First-principles data

We ran PET-OMat-S (machine-learned potential) on SnCo3Ge2 (P6/mmm) and found that its lowest q = 0 optical phonon frequency ν_opt (minus sign if imaginary) is 78.89 cm^-1.
We ran MACE-MPA-0 (machine-learned potential) on chalcopyrite CdSiAs2 (+4.5% shear strain between [110] and [001]) (remark: without LO-TO splitting) and found that its highest-frequency Γ mode without LO–TO splitting is 345 cm^-1.
We ran GW (G0W0@HSE06) on Hg2Be2SSe3 (P3m1) (on the lattice of Cd2Be2SSe3) and found that its calculated E_gap is 1.21 eV.
We ran optB88-vdW on InGa2AlSb4 (P-42m) and found that its elastic modulus C44 is 29.20 GPa, its ν_VRH is 0.264, its calculated Vickers hardness (empirical relation) is 3.503 GPa, its isotropic aggregate V_P is 3.811 km/s, its v_t (polycrystal) is 2.159 km/s and its Debye characteristic temperature from elastic data is 225.1 K.
When Fr3CsPt2H4 (Amm2) (+1.5% biaxial strain in the (100) plane) is calculated with r2SCAN-L, the energy relative to the unstrained structure is 0.842 meV/atom and the mean in-plane stress σ_∥ (positive = tensile) is 0.481 GPa.
When HfIrPtNi (Pmmm) is calculated with HSE, the lowest q = 0 optical phonon frequency ν_opt (minus sign if imaginary) is 121.3 cm^-1.
We ran r²SCAN on VMoP2 (Pmc21) and found that its electron-phonon coupling strength λ is 0.576 and its electron mean free path at 300 K is 2.549 nm.
When CH3Cl (Cmc21) is calculated with revM11, the calculated minimum direct energy gap is 12.70 eV.
We ran HISS on InB2P3 (P3m1) and found that its calculated E_gap is 0.00 eV.
When ScAuAg (I4mm) is calculated with HSEsol, the calculated E_gap is 0.00 eV.
We ran HSE on Ga3BP3Sb (P3m1) and found that its calculated E_gap is 0.00 eV.
We ran SevenNet-0 (machine-learned potential) on TlGa3Al2N6 (P3m1) and found that its bulk modulus is 160 GPa.
When Sc2ZrPdPt2 (C2/c) (+2% biaxial strain in the (001) plane) is calculated with HSE, the calculated E_gap is 0.00 eV.
When Hf4AuGaN2 (P-6m2) is calculated with PET-MAD-S 1.6 (machine-learned potential), the lowest q = 0 optical phonon frequency ν_opt (minus sign if imaginary) is 50.08 cm^-1.
We ran DFT-LDA on Al4GeO8 (C2/m) (remark: doubtful: it includes the strain energy of another functional's geometry) and found that its ΔE_f is -3.07 eV atom⁻¹.
We ran PET-OMat-S (machine-learned potential) on InAl2P3 (I-4m2) (+2% biaxial strain in the (001) plane) and found that its volume per atom is 23.0 Å3/atom.
We ran r²SCAN on RbH (P63/mmc) (remark: without LO-TO splitting) and found that its highest-frequency Γ mode without LO–TO splitting is 785 cm^-1.
We ran r2SCAN+rVV10 on Mo3Cu (Cmmm) and found that its D(E) averaged from about 0.2 eV below to about 0.2 eV above E_F is 0.566 states/eV per atom, its average Fermi velocity is 6.276 10⁵ m/s, its directionally averaged bare plasma frequency is 6.816 eV and its directionally averaged resistivity–mean free path product is 7.814 10⁻¹⁶ Ω m².
When CaMgC4 (Cmmm) is calculated with PET-MAD-S 1.6 (machine-learned potential), the lowest q = 0 optical phonon frequency ν_opt (minus sign if imaginary) is -126.9 cm^-1.
When ordered Sn0.25Si0.75 (P-4m2) (at 1 GPa) is calculated with PET-MAD-S 1.6 (machine-learned potential), the isotropic average of the lattice thermal conductivity tensor at 300 K is 59.91 W/(m K), the κ_lat ⊥ c at 300 K is 65.22 W/(m K), the c-axis lattice thermal conductivity at 300 K is 49.28 W/(m K) and the directionally averaged lattice thermal conductivity at 300 K without isotope scattering is 66.77 W/(m K).
When A15 W (+0.75% biaxial strain in the (001) plane) is calculated with AM05, the D(E) averaged from about 0.2 eV below to about 0.2 eV above E_F is 0.304 states/eV per atom, the energy relative to the unstrained structure is 3.886 meV/atom and the mean in-plane stress σ_∥ (positive = tensile) is 5.340 GPa.
When MgSnZn2Te4 (C2/m) (on the lattice of CdSnZn2Te4) is calculated with r2SCAN+SOC, the D(E) averaged from about 0.2 eV below to about 0.2 eV above E_F is 0.135 states/eV per atom.
We ran BEEF-vdW on BaPdNiAl (R3m) and found that its ΔE_f is -0.50 eV atom⁻¹.
When CsRbLi4Cl6 (C2/m) is calculated with HSE, the volume per atom is 24.1 Å3/atom.
When ZrMoSn2S8 (C2/m) is calculated with GGA-PBEsol (remark: without LO-TO splitting), the highest-frequency Γ mode without LO–TO splitting is 336 cm^-1.
Experiment gives unstrained NaLuS2 (R-3m) a volume of 21.69 Å³/atom (300 K, diffraction). When NaLuS2 (R-3m) (-3% biaxial strain in the (0001) plane) is calculated with AM05, the volume per atom is 20.6 Å3/atom.
We ran SevenNet-0 (machine-learned potential) on SrYSn4 (I-4m2) (remark: doubtful: it relaxed to a cell whose proportions differ from the given one's by over 8%) and found that its ΔE_f is -0.43 eV atom⁻¹.
When CaTiIr2 (P4/mmm) is calculated with r²SCAN, the density ρ is 11.49 g/cm³, the mean nearest-neighbour (NN) spacing is 2.735 Å, the cell parameter a is 3.076 Å, the lattice parameter c is 7.216 Å and the average Ir-site bond length (5 nearest neighbors) is 2.701 Å.
When Ca3SeC3 (P-6m2) (-1% biaxial strain in the (0001) plane) is calculated with GGA-PBEsol, the energy relative to the unstrained structure is 2.174 meV/atom and the mean in-plane stress σ_∥ (positive = tensile) is -1.784 GPa.
When Pt2IrZn (Cmmm) is calculated with DFT-LDA, the ΔE_f is -0.24 eV atom⁻¹.
When Be6ZnS2Se5 (R3m) is calculated with PBE0, the volume per atom is 17.1 Å3/atom.
We ran MACE-MPA-0 (machine-learned potential) on MgCd2HgTe4 (P-42m) (at 2 GPa) (remark: without LO-TO splitting) and found that its highest-frequency Γ mode without LO–TO splitting is 238 cm^-1.